Within r2SCAN meta-GGA, the tetragonal NaMg4Pd5 (001) surface (space group P4/mmm) is found to have a γ_surf of 0.61 J/m2.
Within r2SCAN meta-GGA, monoclinic K3Zn2O4 (space group C2/c) is found to have a net magnetization of 0.11 μ_B/atom.
Within RPBE, the hexagonal AlZr3N2 (10-10) surface (space group P63/mmc) is found to have a DFT-RPBE CO adsorption energy of -1.534 eV.
The (0001) surface of Sr10O(PO4)6 (space group P-6) was studied in r2SCAN meta-GGA (remark: may be polar), where its γ_surf equals 0.71 J/m2.
Within r2SCAN meta-GGA, FeBe16Sn7Ge8As32 (space group P-4) is found to have an enthalpy of formation of -0.21 eV per atom.
Within r2SCAN meta-GGA, tetragonal Fe3Pd2 (space group I4/mmm) is found to have a net magnetization of 1.98 μ_B/atom.
tetragonal CaNiSb2 (space group P4/nmm) was studied in r2SCAN meta-GGA, where its net magnetization equals 0.00 μ_B/atom.
orthorhombic MgPdAl (space group Imma) was studied in r2SCAN meta-GGA, where its theoretical density equals 5.28 g/cm³, its energy above the lowest-energy combination of other phases equals 19 meV atom⁻¹, its cohesive energy of the solid equals 3.78 eV per atom and its D(E_F) equals 0.28 per eV per atom.
trigonal SrCu2SiS4 (space group P3121) was studied in HSE06 hybrid DFT, where its enthalpy of formation equals -1.08 eV per atom.
YAlSe3 (space group Pm) was studied in rev-vdW-DF2, where its V/N equals 27.7 A^3/atom.
Within r2SCAN meta-GGA, tetragonal CuIn3P2S2 (space group P-4m2) is found to have a theoretical density of 4.73 g/cm³, an energy above the lowest-energy combination of other phases of 15 meV atom⁻¹ and a cohesive energy of the solid of 3.46 eV per atom.
Within HSE06 hybrid DFT, spinel manganese gallium oxide is found to have a largest local moment of 4.05 Bohr magnetons, a magnetisation μ_0M of 0.00 T and an energy by which FM order is favored over the best competing order of -24 meV per magnetic atom. Experimentally, it has an ordered moment of 3.6 μB (cubic, for Mn, 4.2 K).
Within r2SCAN meta-GGA, the orthorhombic Er2Os (100) surface (space group Pnma) is found to have an electron work function of 2.97 eV.
Within r2SCAN meta-GGA, the cubic YZr3O (100) surface (space group Pm-3m) is found to have a γ_surf of 1.25 J/m2.
The (110) facet of stephanite (Ag5SbS4) was studied in r²SCAN+rVV10, where its γ_surf equals 0.58 J/m2.
orthorhombic digallium tetrachloride (space group Pnna) (without spin polarization) was studied in r²SCAN+rVV10, where its enthalpy of formation equals -1.23 eV per atom. Experiment gives Ga2Cl4 (Pnna) a formation enthalpy of -168.2 kcal/mol.
Within r2SCAN meta-GGA, cubic SrTh31 (space group Pm-3m) is found to have an enthalpy of formation of 0.04 eV per atom.
Within r2SCAN meta-GGA, the (11-22) surface of Ti5Mn7 (space group P-3m1) is found to have an electron work function of 3.92 eV.
orthorhombic dicalcium stannide (space group Pnma) was studied in r2SCAN meta-GGA, where its enthalpy of formation equals -0.77 eV per atom.
rhombohedral SrBi2Te4 (space group R-3m) was studied in r²SCAN+rVV10, where its enthalpy of formation equals -0.73 eV per atom.
Within r²SCAN+rVV10, orthorhombic HgZn2Te2S (space group Cmc21) is found to have a V/N of 26.9 A^3/atom.
Within DFT (PBEsol), cubic ordered Zr0.125Ti0.875N (space group Fm-3m) is found to have a V/N of 9.6 A^3/atom.
Within HSE06 hybrid DFT, AgInGeSe4 (space group I-4) is found to have a theoretical minimum direct band gap of 1.88 eV and a theoretical electronic band gap E_g with SOC included of 1.76 eV. Experimentally, AgInGeSe4 (tetragonal) has a band gap of 1.58 eV.
tetragonal ordered CdTe0.8Se0.2 (space group I-4) was studied in HSE06 hybrid DFT, where its theoretical minimum direct band gap equals 1.52 eV and its theoretical electronic band gap E_g with SOC included equals 1.25 eV. As measured, CdTe0.8Se0.2 (alloy, F-43m) has a band gap of 1.43 eV (photoluminescence).
monoclinic Sr2ZnTeO6 (space group C2/m) was studied in HSE06 hybrid DFT, where its HSE06 Fermi surface complexity factor for electrons equals 1, its HSE06 electron effective mass along the lightest direction equals 0.33 m_0, its largest principal electron effective mass (HSE06) equals 0.38 m_0, its assured HSE06 conduction-band complexity factor equals 1, its assured conduction-band density of states effective mass at the HSE06 level equals 0.35 m_0 and its HSE06 minimum same-k energy spacing from the lowest conduction band to the next near the conduction band minimum (up to 5 eV) equals 3.94 eV.
the hexagonal WAl5 (10-10) surface (space group P6322) was studied in r2SCAN meta-GGA, where its electron work function equals 4.26 eV.
tetragonal MnPt5As (space group P4/mmm) was studied in r2SCAN meta-GGA, where its incompressibility equals 210 GPa.
Within r²SCAN+U, orthorhombic Ca2Co2O5 (space group Pbcm) is found to have an enthalpy of formation of -2.12 eV per atom.
NpTi2O6 (space group C2/m) was studied in HSE06 hybrid DFT (remark: the magnetic order is undecided), where its net magnetization equals 0.00 μ_B/atom.
Within RPBE, the tetragonal CoPd8 (301) surface (space group I4/mmm) is found to have a hydrogen adsorption energy calculated with the RPBE functional of -0.43 eV.
The (100) surface of NdMg12 (space group I4/mmm) was studied in r2SCAN meta-GGA, where its adsorption energy of intact H2 (r²SCAN) equals -0.22 eV.
Within r2SCAN meta-GGA, monoclinic uranium(V) oxide (space group C2/c) is found to have a theoretical density of 8.23 g/cm³, an energy above the lowest-energy combination of other phases of -20 meV atom⁻¹ and a cohesive energy of the solid of 7.12 eV per atom. In experiments on U2O5 (orthorhombic, Pnma), the density is 8.351 g/cm³.